VCr2O6 (P42/mnm), (001) surface, 17.1 Å film; GGA-PBEsol; maximum local spin moment 2.179 Bohr magnetons
Ga₄Sc₁₂CN₁₅ (R3m); GGA-PBE (remark: doubtful); maximum local spin moment 0.023 Bohr magnetons
GeBiSbTe₄, neutral point defect Va_Ge in a sheet, 28-atom cell; GGA-PBEsol; maximum local spin moment 0.000 Bohr magnetons
H₄FeO₂Cl₂ (C2/m); PBEsol+U; maximum local spin moment 3.794 Bohr magnetons
Co₂LiO₄ (P2/m); r²SCAN; maximum local spin moment 0.527 Bohr magnetons
KMgNiO6I (P312), (11-20) surface, 10.4 Å film; r²SCAN; maximum local spin moment 0.916 Bohr magnetons
MnNa₆Te₄ (P6₃mc); WC; maximum local spin moment 4.452 Bohr magnetons
ilmenite-type LiNbO3 (R-3), neutral Nb-on-Li antisite, 40-atom cell; GGA-PBE (remark: doubtful); maximum local spin moment 0.737 Bohr magnetons
GdRbSe₂ (R-3m); GGA-PBEsol; maximum local spin moment 6.775 Bohr magnetons
CsNiCl3 (P63/mmc); rVV10+U; maximum local spin moment 1.650 Bohr magnetons [expt.: ordered moment 0.9 μB (for Ni, neutron diffraction)]
4H-BaMnO3 (P63/mmc); r²SCANh (remark: not the ground state); maximum local spin moment 2.951 Bohr magnetons [expt.: BaMnO3 (P63cm): ordered moment 1.31 μB (for Mn, at 1.7 K, by neutron diffraction, on a powder)]
ReCu₂Br₆ (R-3), two-dimensional structure, 2 layers; rev-vdW-DF2; maximum local spin moment 2.166 Bohr magnetons
Ge₃Si₃N₈ (R3), point defect Al_Ge, 1 in 6; PW91; maximum local spin moment 0.087 Bohr magnetons
Cr₂F₅ (C2/c); GGA-PBE; maximum local spin moment 3.936 Bohr magnetons [expt.: ordered moment 2.66 μB (for Cr, 2 K, neutron powder diffraction)]
Nb₂Ta₂Y₄O₁₅N (P1); GGA-PBEsol; maximum local spin moment 0.514 Bohr magnetons
MgV2O6 (C2/m), neutral O vacancy (5-fold site), 27-atom cell; GGA-PBE (remark: doubtful); maximum local spin moment 0.788 Bohr magnetons